DFT results

## CsSnCl3 (cesium tin chloride) (No. 161)
DFT-HSE06 results
calculated minimum direct band gap: 3.46 eV
lab value: CsSnCl3 (cubic perovskite, Pm-3m): band gap 2.83 eV (powder, 300 K, UV-visible diffuse reflectance)

## AlGaCdS4 (No. 82)
HSEsol results
calculated minimum direct band gap: 3.67 eV
density ρ: 3.57 g/cm3
energy relative to competing phases: 13 meV per atom

## Ba2MgAs2O6 (R-3m)
DFT-HSE06 results
calculated minimum direct band gap: 5.22 eV

## BaCu2SnSe4 (CBTSe) (No. 40)
DFT-HSE06 results
calculated minimum direct band gap: 1.54 eV
lab value: band gap 1.72 eV (powder)